Computed values

PBEsol+U, of the electrons alone, at long wavelengths gives rhombohedral Cr3InSe8Tc2 (R-3m, #166) a birefringence δ of 0.201 and a refractive index (RI) of 4.774.
HSE06, on the structure from r2SCAN+U, of the electrons alone, at long wavelengths gives monoclinic CrO8S2Tl (C2/m, #12) a birefringence δ of 0.048 and a refractive index (RI) of 1.713.
r2SCAN, of the electrons alone, at long wavelengths gives Cs3HgI5 (Pbca) a birefringence δ of 0.022 and a refractive index (RI) of 1.864.
r2SCAN, of the electrons alone, at long wavelengths predicts that orthorhombic GeK4Se4 (Pnma, #62) has a birefringence δ of 0.086 and a refractive index (RI) of 1.880.
PBE0, of the electrons alone, at long wavelengths predicts that orthorhombic Cd2Ge2K2O7 (C2221, #20) has a birefringence δ of 0.031 and a refractive index (RI) of 1.691.
r2SCAN, of the electrons alone, at long wavelengths predicts that monoclinic KNbO8P2 (P21/c, #14) has a birefringence δ of 0.097 and a refractive index (RI) of 1.649.
r2SCANh, of the electrons alone, at long wavelengths predicts that trigonal K3O6Sb2Sm (P-3m1, #164) has a birefringence δ of 0.057 and a refractive index (RI) of 1.821.
HSE06, of the electrons alone, at long wavelengths predicts that CuZn2GaS4 (I-42m) has a birefringence δ of 0.013 and a refractive index (RI) of 2.373.
Experimentally, Bi2Ga4O9 (Pbam) has a refractive index of 2.172 (at 580 nm, greatest principal value, prism method). r2SCAN, of the electrons alone, at long wavelengths gives orthorhombic Bi2Ga4O9 (P21212, #18) a birefringence δ of 0.060 and a refractive index (RI) of 2.077.
HSE06, on the structure from r2SCAN+U, of the electrons alone, at long wavelengths predicts that triclinic CrO5Ti2 (P-1, #2) has a birefringence δ of 0.103 and a refractive index (RI) of 2.340.
HSE06, on the structure from r2SCAN+U, of the electrons alone, at long wavelengths gives orthorhombic Mg2MnO5Ti (Ima2, #46) a birefringence δ of 0.087 and a refractive index (RI) of 1.948.
HSE06, of the electrons alone, at long wavelengths predicts that SbO(PO4) (C2/c) has a birefringence δ of 0.050 and a refractive index (RI) of 1.705.
r2SCANh, of the electrons alone, at long wavelengths predicts that trigonal Ca4O9Ta2 (P-3c1, #165) has a birefringence δ of 0.030 and a refractive index (RI) of 1.871.
r2SCAN, of the electrons alone, at long wavelengths gives tetragonal Ga2Mg2N4Sr (P4/m, #83) a birefringence δ of 0.017 and a refractive index (RI) of 2.344.
r2SCANh, of the electrons alone, at long wavelengths predicts that Cu2Al2TeSe3 (C2) has a birefringence δ of 0.009 and a refractive index (RI) of 2.600.
HSE06, of the electrons alone, at long wavelengths predicts that hexagonal LuP3Zn3 (P63/mmc, #194) has a birefringence δ of 0.016 and a refractive index (RI) of 3.258.